DFT results

GGA-PBE run on SnPtGd (space group P-62m) finished: net magnetic moment = 0.00 μB/atom
DD-r²SCANH with spin-orbit coupling run on HgLiCl3 (space group I-4m2) finished: excess of the least direct gap over the band gap by DD-r2SCANH = 0.98 eV
r²SCAN+rVV10 run on FeO(OH)·2H2O (space group P21) finished: largest atomic moment = 3.63 μB, magnetisation = 0.00 T, lead of parallel spins over the best other order = -273.1 meV per magnetic atom
GGA-PBE run on MgPtSi (space group Pnma) finished: volume = 16.4 Å³/atom
GGA-PBE run on Ag2O3 (space group Fdd2), no spin finished: density = 6.61 g/cm³, cohesive energy = 2.86 eV/atom; vs measured: Ag2O3 (Fdd2): density 7.084 g/cm³
r²SCAN run on Ca2Ru4ZnGe3 (space group I4/mmm) finished: calculated band gap = 0.00 eV
r²SCAN+rVV10 run on Ni2Re2W (space group Cmcm) finished: net magnetic moment = 0.00 μB/atom
r²SCAN run on Al6NiTb2 (space group I4/mmm) finished: bulk modulus = 86 GPa
GGA-PBE run on Rh4BaB4 (space group P42/n) finished: formation energy = -0.41 eV/atom
r²SCAN+U run on MnSiTeO6 (space group P312) finished: largest atomic moment = 4.36 μB, magnetisation = 0.00 T, lead of parallel spins over the best other order = -3 meV per magnetic atom
r²SCAN+rVV10 run on AuTlSe2 (space group P4/mbm) finished: net magnetic moment = 0.00 μB/atom
GGA-PBE run on Ti2Pd3 (space group Cmcm) finished: bulk modulus = 156 GPa
r²SCAN run on Mg2SiO4 (space group P-3m1) finished: volume = 10.4 Å³/atom; vs measured: Mg2SiO4 (Pnma): volume 10.37 Å³/atom (295 K, diffraction)
GGA-PBE run on PrIrSi (space group P213) finished: formation energy = -0.93 eV/atom
r²SCAN+rVV10 run on Tc3Ge3As4 (space group R-3m) finished: formation energy = -0.18 eV/atom
r²SCAN+rVV10 run on Bi4Mg5Sr (space group P-3m1) finished: formation energy = -0.53 eV/atom